First-principles data

| Compound | Symmetry | System | Theory | Remark | Result | lab value |
|---|---|---|---|---|---|---|
| AuAlS2 | P42/m | - | DD-RSH-CAM | - | calculated band gap 5.06 eV | - |
| Sn2Ca | P-3m1, trigonal | +3% [11-20] uniaxial strain | LAK | - | energy relative to the unstrained cell 2.337 meV/atom; uniaxial stress, positive in tension 0.968 GPa | - |
| BiRbSeTe | R3m, rhombohedral | - | DFT-r2SCAN | - | lowest optical phonon at the zone centre (negative if imaginary) 48.70 cm⁻¹; mean electronic relative permittivity 9.077; long-wavelength refractive index (mean over directions) 3.013 | - |
| MoSiB4 | P6/mmm, hexagonal | - | DFT-HSE06 | - | calculated band gap 0.00 eV | - |
| PtNiHf6 | Pm-3, cubic | - | MS1 | - | density of states within about 0.2 eV of the Fermi level 1.103 states/eV per atom | - |
| Tl2ICl | Amm2, orthorhombic | ε_biax = -0.5% in the (001) plane | DFT (LDA) | - | volume 31.3 Å³ per atom | - |
| CsCl-type potassium hydride | - | - | r²SCAN+D4 | - | mean electronic relative permittivity 2.909; long-wavelength refractive index (mean over directions) 1.706; birefringence (extraordinary less ordinary index) 0.000 | KH (cubic, Fm-3m): refractive index 1.453 (at 589 nm) |
| SnInNi2 | P-6m2, hexagonal | - | BEEF-vdW | - | calculated band gap 0.00 eV | - |
| CSi5 | C2/m | - | DFT (LDA) | doubtful: it includes the strain energy of another functional's geometry | energy of formation 0.16 eV per atom | - |
| NbVHf2N4 | P3m1, trigonal | using the Hf2TaNbN4 cell parameters | DFT-HSE06 | - | density of states within about 0.2 eV of the Fermi level 0.216 states/eV per atom | - |
| CaZnGe | P63mc | at 0.5 GPa | DFT-PBEsol | without LO-TO splitting | top optical phonon 245 cm⁻¹ | - |
| YHBr2 | P63/mmc, hexagonal | ε_biax = -2.4% in the (0001) plane | rVV10 | - | volume 21.6 Å³ per atom | - |
| Ag4Au2TaNbSe4S4 | Pmm2 | - | DFT-PBEsol | - | longitudinal speed of sound in a polycrystal 2.922 km/s; transverse speed of sound in a polycrystal 1.590 km/s; elastic Debye temperature 176.6 K | - |
| Ga3In2N3As2 | R3m, rhombohedral | - | MACE-MPA-0 (machine-learned potential) | - | elastic constant C44 20.97 GPa; Poisson's ratio (Hill average) 0.372; Vickers hardness (empirical estimate) 3.250 GPa; longitudinal speed of sound in a polycrystal 4.230 km/s; transverse speed of sound in a polycrystal 1.912 km/s; elastic Debye temperature 245.9 K | - |
| Nb4C2SiSn | P-6m2, hexagonal | - | DFT-PBEsol | - | lowest optical phonon at the zone centre (negative if imaginary) 88.03 cm⁻¹; resistivity from phonons at 300 K (in the basal plane) 18.70 μΩ cm; resistivity from phonons at 300 K (along c) 61.09 μΩ cm; electron-phonon coupling constant λ 0.440; electrons' mean free path at 300 K 6.187 nm | - |
| Al2In3P2As3 | R3m, rhombohedral | ε_biax = -0.5% in the (0001) plane | DFT-PBEsol | - | volume 24.7 Å³ per atom | - |
| AlInPAs | R3m, rhombohedral | ε_biax = +1% in the (0001) plane | WC | - | calculated smallest direct gap 1.023 eV | - |
| ZnAuSrBa | R3m, rhombohedral | - | SevenNet-l3i5 (machine-learned potential) | - | energy of formation -0.56 eV per atom | - |
| Pb2Fe2OS2F2 | I4/mmm | -3% biaxial strain in the (001) plane, other dimensions held | PET-OMat-S (machine-learned potential) | - | lowest optical phonon at the zone centre (negative if imaginary) 48.43 cm⁻¹ | - |
| TaLuS4 | P2/c, monoclinic | - | DFT-HSE06 | - | volume 21.2 Å³ per atom | - |
| CdY | R-3m, rhombohedral | - | DFT-r2SCAN | - | lattice constant a 5.283 Å; lattice constant c 6.472 Å; density 6.412 g/cm³; mean distance to the nearest neighbour 3.235 Å; mean distance from Y to its 8 nearest neighbours 3.235 Å | - |
| indium niobate (InNbO4) | P2/c, monoclinic | P = 4 GPa | DFT-HSE06 | without LO-TO splitting | top optical phonon 843 cm⁻¹ | InNbO4 (P2/c) at ambient pressure: highest zone-centre phonon 817 cm⁻¹ (powder, Raman spectroscopy) |
| ZrHf3 | P-6m2, hexagonal | - | HISS+SOC | - | density of states within about 0.2 eV of the Fermi level 0.466 states/eV per atom; mean Fermi velocity 5.451 10⁵ m/s | - |
| V3Ba2O9 | P21, monoclinic | ε_biax = +0.5% in the (001) plane | DFT-r2SCAN | - | largest spin moment on one atom 0.769 μB; energy relative to the unstrained cell 0.275 meV/atom; mean in-plane stress, positive in tension 0.575 GPa | - |
| TeSe2 | C2, monoclinic | +0.8% [010] uniaxial strain | optPBE-vdW | doubtful: it relaxed to a cell whose proportions differ from the given one's by over 8% | lowest optical phonon at the zone centre (negative if imaginary) 98.38 cm⁻¹ | - |
| RhTi3 | Pm-3n, cubic | - | DFT-r2SCAN | - | volume 15.7 Å³ per atom | - |
| ZnMnSi | P4/nmm, tetragonal | - | HISS | not the ground state | calculated band gap 0.00 eV | - |
| In3Ir2TiZr2 | Amm2, orthorhombic | - | PET-OMat-S (machine-learned potential) | - | energy of formation -0.56 eV per atom | - |
| SrCa2PbSe4 | P2/m | - | DFT-PBEsol | - | energy of formation -1.66 eV per atom | - |
| NaSbSe2 | R-3m | -1.5% biaxial strain in the (11-20) plane | MS0 | - | energy relative to the unstrained cell 3.688 meV/atom; mean in-plane stress, positive in tension -1.362 GPa | - |
| Co3PtSi8 | Pm-3m | - | DFT-r2SCAN | doubtful | energy of mixing from CoSi2 and PtSi2 in the Fm-3m structure 0.988 meV/atom | - |
| WTa2B6 | R-3m, rhombohedral | - | PET-OMAD-S (machine-learned potential) | - | elastic Debye temperature 584.5 K | - |